Benchmark for K4CuV5O15Cl (P4)

### Volume
| source | value | notes |
|---|---|---|
| r2SCAN+U | 16.46 Å³/atom | calculated |
| r²SCAN | 16.44 Å³/atom | calculated |
| measured | 16.40 Å³/atom | diffraction |